Calculated properties

crystal & space group & case & theory & remark & result & observed \\
\hline
Mo4SSe6Te & Pm & - & GFN1-xTB (tight binding) & doubtful: it relaxed to a cell whose proportions differ from the given one's by over 8% & mean atomic volume 19.8 A^3/atom & - \\
Mg10InPb & P-62m & - & PET-OMat-S (machine-learned potential) & - & mean atomic volume 23.5 A^3/atom & - \\
Ti3CuAl2 & P2/m & - & MACE-MPA-0 (machine-learned potential) & - & E_f -0.28 eV/atom & - \\
Pb2ZrSnO6 & Amm2 & at 9 GPa & DFT-r2SCAN & - & longest center-to-vertex distance in the O coordination polyhedron 2.117 angstrom; relative change in volume ΔV/V_0 -5.456 % & - \\
HfTi3Si3Ge & Pm & - & DFT (LDA) & - & density of states within about 0.2 eV of the Fermi energy 0.278 states/eV per atom & - \\
BST50 (BaSrTi2O6) & Imm2 & - & DFT-HSE06 & - & calculated VBM–CBM gap 3.42 eV & Ba0.5Sr0.5TiO3 (alloy, Pm-3m): optical gap 3.96 eV (film) \\
Sr3HfSnO7 & I4mm & ε_biax = +0.75% in the (001) plane & MACE-MPA-0 (machine-learned potential) & - & mean atomic volume 15.0 A^3/atom & - \\
TiMo & Pm-3m & - & DFT-PBE & - & mean atomic volume 16.0 A^3/atom & - \\
In3P2As & I-4m2 & ε_biax = +0.8% in the (100) plane & DFT-HSE06 & - & calculated lowest direct band-gap energy E_dir 0.926 eV & - \\
Mn3NiGe2O8 & Imma & - & PBE+U & - & E_f -1.98 eV/atom & - \\
D022 titanium trialuminide & - & - & DFT-r2SCAN & - & mean atomic volume 15.6 A^3/atom & - \\
tetragonal strontium titanate & - & - & DFT-PBE & - & unit-cell edge length a 5.555 angstrom; c 7.893 angstrom; density 5.003 g/cm³; average nearest-neighbor distance 2.111 angstrom & a = 5.51, c = 7.798 Å (tetragonal, below 105 K); SrTiO3 (perovskite, Pm-3m): density 5.12 g/cm³ (from unit-cell volume) \\
CoAl3 & P4/mmm & -1.2% uniaxial strain parallel to [100] & DFT-PBE & - & lowest zone-center optical phonon frequency (negative if imaginary) 90.09 1/cm & - \\
Ga4Al4P7As & P3m1 & -1% uniaxial strain parallel to [0001] & GLLB-SC & - & conduction-band effective mass 0.35 m₀ & - \\
Ti2NBr & P-6m2 & - & PET-OMat-S (machine-learned potential) & - & elastic constant C44 82.15 GPa & - \\
L12 Fe3Pt & - & ε_biax = -1% in the (001) plane & DFT-r2SCAN & - & density of states within about 0.2 eV of the Fermi energy 0.933 states/eV per atom; average v_F 2.908 10⁵ m/s; spin polarisation of the electronic states near the Fermi level -72.96 %; maximum atom-resolved spin moment 3.129 Bohr magnetons; strain energy -2.329 meV/atom; mean in-plane stress σ_∥ (positive = tensile) 1.898 GPa & unstrained Fe3Pt (Pm-3m): ordered moment 2.7 μB (for Fe) \\
InCuO & P4322 & - & DFT-r2SCAN & - & unit-cell edge length a 4.796 angstrom; c 9.443 angstrom; density 5.945 g/cm³; average nearest-neighbor distance 1.999 angstrom & - \\
wurtzite boron nitride & - & +3.38% [1-100]/[11-20] shear strain & DFT-PBEsol & - & strain energy 8.496 meV/atom; shear stress σ_s 13.67 GPa & - \\
Co3Cu4Al5 & Cmm2 & - & DFT-PBEsol & - & density of states within about 0.4 eV of the Fermi energy 0.550 states/eV per atom; spin polarisation of the electronic states near the Fermi level -25.90 %; maximum atom-resolved spin moment 1.244 Bohr magnetons & - \\
AlInGa6As8 & I-42m & +1% uniaxial strain parallel to [100] & HSE06@PBE & - & calculated lowest direct band-gap energy E_dir 1.390 eV & - \\
ordered Si2.5Ge0.5N4 & Cc & +6.75% [001]/[010] shear strain & GFN1-xTB (tight binding) & - & conduction-band effective mass 1.15 m₀ & - \\
Ba2CuWO6 & I4/mmm & - & DFT-PBEsol & doubtful & density of states within about 0.4 eV of the Fermi energy 0.226 states/eV per atom; maximum atom-resolved spin moment 0.613 Bohr magnetons & - \\
PtAs & P63/mmc & - & DFT-PBEsol & - & E_f -0.26 eV/atom & - \\
beta-copper(I) chloride & - & - & RPBE & - & elastic constant C33 63.71 GPa; elastic constant C44 9.40 GPa; ν_VRH 0.371; polycrystalline longitudinal elastic wave velocity v_l 3.686 km s⁻¹; polycrystalline transverse sound velocity 1.669 km s⁻¹; θ_D^el 201.6 K & CuCl (sphalerite, F-43m): Debye temperature 240 K (300 K); CuCl (zincblende, F-43m): Poisson's ratio 0.396 (Hill average from single-crystal stiffnesses, ultrasonic pulse), longitudinal speed of sound 3.512 km/s (Hill average from single-crystal stiffnesses, ultrasonic pulse), transverse speed of sound 1.456 km/s (Hill average from single-crystal stiffnesses, ultrasonic pulse) \\
Au3In3N2Bi2 & P4mm & - & DFT-PBEsol & - & unit-cell edge length a 4.372 angstrom; c 10.81 angstrom; density 11.10 g/cm³; average nearest-neighbor distance 2.401 angstrom & - \\
TiSi3O8 & R-3m & ordering with R3m symmetry, 12% of pairs unlike & rigid-ion Morse (force field) & - & relative energy taking the R3m atomic ordering with 50% unlike-species pairs as zero 22.53 meV/atom & - \\
MnFe3Ni4 & I4/mmm & under uniaxial strain of +1.5% in the [001] direction, other dimensions fixed & MACE-MPA-0 (machine-learned potential) & - & strain energy 2.610 meV/atom; uniaxial stress (+ tensile, − compressive) 4.760 GPa & - \\
Ca4Te3Se & Pm-3m & - & revTPSS & doubtful: it includes the strain energy of another functional's geometry & E_f -1.82 eV/atom & - \\
HfZrCrN3 & P3m1 & -0.75% uniaxial strain along [1-100] & DFT-PBEsol & - & magnetic moment per atom 0.00 Bohr magnetons per atom & - \\
Ta4NbW3C4 & Pm & - & DFT (LDA) & - & calculated VBM–CBM gap 0.00 eV & - \\
GeScInSe4 & I-4m2 & - & DFT-r2SCAN & - & density of states within about 0.2 eV of the Fermi energy 0.163 states/eV per atom & - \\
Sc2Se2Te & R-3m & - & DFT (LDA) & - & bulk modulus 42 GPa & - \\